DFT results

CdHg$_4$SeTe$_4$ [Imm2, #44], -2% biaxial strain in the (001) plane by DFT-r2SCAN -> ΔE vs. the undeformed cell 3.371 meV per atom, average in-plane normal stress (+ tensile, − compressive) -0.805 GPa
alpha-WB [I41/amd] by RPA@r2SCAN -> E$_{form}$ -0.37 eV/atom; vs expt.: formation enthalpy -17 kcal/mol (298 K)
SrCaSc$_4$O$_8$ [Amm2, #38] by mBJ -> calculated minimum direct energy gap 4.266 eV
CuAgSb$_2$O$_4$ [P1, #1] by DFT-r2SCAN -> volume 16.6 Å^3/atom
Rb$_2$MoOCl$_5$ [I4mm, #107] by DFT (LDA) -> highest spin magnetic moment among all atomic sites 0.766 Bohr magnetons
1T'-TaTe2 [C2/m], at 6 GPa by rev-vdW-DF2 -> volume 23.9 Å^3/atom; vs expt.: TaTe2 (C2/m) at ambient pressure: volume 26.32 Å³/atom (diffraction)
MnRhCoGe [F$\bar{4}$3m, #216] by r2SCAN+SOC -> magnetic moment 1.26 μB per atom; vs expt.: saturation moment per atom 1.225 μB (LiMgPdSn-type (Y-type) cubic Heusler, 5 K, vibrating sample magnetometry up to 50 kOe)
RbReO4 [I41/a], +2% biaxial strain in the (100) plane by PBEsol0 -> calculated band gap E$_g$ 6.44 eV
ordered Nb$_{0.75}$Ta$_{0.25}$Co [P4/mmm, #123] by WC (remark: doubtful) -> spin polarisation of the electronic states near the Fermi level 10.66 %
SrNiCuAu [Pm], +1% biaxial strain in the (100) plane, other dimensions held by HLE17 -> near-Fermi-level density of states (DOS, window half-width ≈ 0.2 eV) 0.422 states/eV per atom
ZrMnCoSn [F-43m] by HISS (remark: without LO-TO splitting) -> top zone-centre optical mode 276 cm⁻¹
Sn$_7$Ge$_5$Si$_2$ [Cm, #8] by PET-MAD-S 1.6 (machine-learned potential) -> G$_{VRH}$ 28.00 GPa, aggregate Young's modulus Y (VRH) 71.10 GPa, ν$_H$ 0.269, theoretical Vickers hardness (H$_v$, empirical model) 4.229 GPa, v$_L$ (polycrystal) 4.117 km s⁻¹, aggregate shear-wave velocity V$_S$ 2.313 km s⁻¹
InSbSiTe$_4$, two-dimensional (2D) nanosheet, on the lattice of InSbGeTe4 by HSE06@PBE -> calculated band gap E$_g$ 0.46 eV
YNi$_3$Si$_2$ [P6/mmm, #191], on the lattice of YRh3Si2 by DFT-HSE06 -> calculated band gap E$_g$ 0.00 eV
FeCo$_4$In$_5$ [P4/mmm, #123] by DFT-r2SCAN -> volume 15.5 Å^3/atom
Eu3SnZnTe5 [R3m] by PET-OMat-S (machine-learned potential) (remark: without LO-TO splitting) -> top zone-centre optical mode 124 cm⁻¹
ZnS$_2$C$_2$Se$_6$F$_6$ [R$\bar{3}$, #148], at 8 GPa by rev-vdW-DF2 -> near-Fermi-level density of states (DOS, window half-width ≈ 0.4 eV) 0.197 states/eV per atom
CsRb3Pb2Sn2 [Pm] by PET-OMAD-S (machine-learned potential) -> minimum optical phonon frequency ω$_{min}$ at the Γ point (imaginary modes negative) 29.68 cm⁻¹
Ta2Re2S6TeSe [Cm] by PET-OMAD-S (machine-learned potential) -> minimum optical phonon frequency ω$_{min}$ at the Γ point (imaginary modes negative) -161.8 cm⁻¹
Fe$_2$Co$_7$Pt$_3$ [Cm, #8] by PET-OMat-S (machine-learned potential) -> volume 12.4 Å^3/atom
Hf$_3$Co$_4$Ge$_4$ [Immm, #71] by PET-OMat-S (machine-learned potential) -> volume 14.8 Å^3/atom
ordered Sn$_{0.4}$Si$_{0.2}$Ge$_{0.4}$ [Cm, #8] by PET-OMAD-S (machine-learned potential) -> bulk modulus B 54 GPa
Pt$_3$CuAl$_2$ [P3m1, #156] by DFT-r2SCAN -> elastic constant C$_{33}$ 332.3 GPa, elastic constant C$_{44}$ 56.02 GPa, ν$_H$ 0.364, v$_L$ (polycrystal) 4.354 km s⁻¹, aggregate shear-wave velocity V$_S$ 2.011 km s⁻¹, θ$_D$^el 276.6 K
TaW$_3$Pt$_2$ [Cmmm, #65] by DFT (LDA) -> near-Fermi-level density of states (DOS, window half-width ≈ 0.2 eV) 0.561 states/eV per atom
CaCoFeGe2 [I-4m2], on the lattice of CaIrFeGe2 by DFT-PBEsol -> calculated band gap E$_g$ 0.00 eV
TaAg5Zn4 [P4/mmm] by BEEF-vdW -> near-Fermi-level density of states (DOS, window half-width ≈ 0.2 eV) 0.382 states/eV per atom
Gd2CuO4 [I4/mmm] by DFT-r2SCAN -> volume 12.8 Å^3/atom; vs expt.: volume 12.85 Å³/atom (diffraction)
NaCl-type cesium hydride by PBEsol+D3(BJ) -> volume 28.5 Å^3/atom; vs expt.: volume 32.40 Å³/atom (diffraction)
FrAgCu$_2$S$_2$ [C2/m, #12] by DFT-HSE06 -> calculated minimum direct energy gap 2.905 eV
TaMoWReSe8 [Pmm2] by OFR2 -> near-Fermi-level density of states (DOS, window half-width ≈ 0.4 eV) 0.421 states/eV per atom
FeGe2 [I4/mcm], +1.5% uniaxial strain along [001], other dimensions held by DFT-PBEsol -> calculated band gap E$_g$ 0.00 eV; vs expt.: unstrained FeGe2 (I4/mcm): band gap 0 eV (metallic, no gap)
NaAlW$_2$O$_8$ (sodium aluminum tungstate) [P$\bar{3}$m1, #164] by DFT-HSE06 -> onset of the high-absorption region (α ≥ 10/μm) 6.451 eV, reflectance at 589 nm 8.247 %, refractive index at 589 nm 1.806, optical constant k at λ = 589 nm 0.000, refractive index at 193 nm 2.715; vs expt.: NaAlW2O8 (orthorhombic): refractive index 1.658 (at 589 nm, least principal value)